Simulation summary

DFT-PBE predicts that YTaAg$_{2}$Cu$_{8}$ intermetallic (R3m) (+1% biaxial strain in the (0001) plane) has a density of states within about 0.4 eV of the Fermi energy of 0.459 states/eV per atom, a strain-induced change in total energy of 2.032 meV/atom and an average in-plane stress (tensile positive) of 2.287 GPa. PET-OMat-S (machine-learned potential) predicts that Co$_{2}$AgCu$_{2}$ intermetallic (R-3m) (remark: without LO-TO splitting) has a highest Γ-point phonon frequency of 290 cm⁻¹. PET-OMat-S (machine-learned potential) predicts that IrCu intermetallic (P-6m2) (+0.75% biaxial strain in the (0001) plane) (remark: without LO-TO splitting) has a highest Γ-point phonon frequency of 232 cm⁻¹. GLLB-SC gives Sc$_{3}$InN$_{4}$ (scandium indium nitride) (Cmmm) (+1.2% biaxial strain in the (001) plane) a calculated E$_{g}$^dir of 2.302 eV. GW (G0W0 from PBE) predicts that MgZnS$_{2}$ (magnesium zinc sulfide) (P-4m2) has a calculated band gap E$_{g}$ of 3.84 eV. SCAN predicts that GeSi$_{3}$O$_{8}$ (P3m1) has a calculated E$_{g}$^dir of 5.453 eV. PET-MAD-S 1.6 (machine-learned potential) predicts that TaNbO$_{5}$ (tantalum niobium oxide) (Pm) (+2% uniaxial strain along [100], other dimensions held) has a strain-induced change in total energy of 4.341 meV/atom and a σ (uniaxial, tension positive) of 4.758 GPa. DFT-PBEsol predicts that layered alpha-AlLiO$_{2}$ (+0.5% biaxial strain in the (0001) plane) has a perpendicular strain ε$_{⊥}$ along the (0001) normal of -0.124 %. PET-MAD-S 1.6 (machine-learned potential) predicts that HfO$_{2}$ (hafnium oxide) (Pca2$_{1}$) (-1% biaxial strain in the (001) plane) has a V/N of 11.0 Å³/atom. Experimentally, unstrained HfO2 (P21/c) has a volume of 11.53 Å³/atom (diffraction). HSE06@PBE predicts that Sr$_{2}$KAsI$_{2}$ (P-6m2) (on the lattice of RbSr2AsI2) has a calculated band gap E$_{g}$ of 1.57 eV. DFT-r2SCAN predicts that Mg$_{2}$Li$_{4}$SiGeO$_{8}$ (Pm) (on the lattice of Li4Cd2SiGeO8) has a calculated band gap E$_{g}$ of 4.53 eV. DFT-PBE predicts that L10 AuAg (P4/mmm) has a density of states within about 0.2 eV of the Fermi energy of 0.287 states/eV per atom and a Fermi velocity averaged over the Fermi surface of 12.22 10⁵ m/s.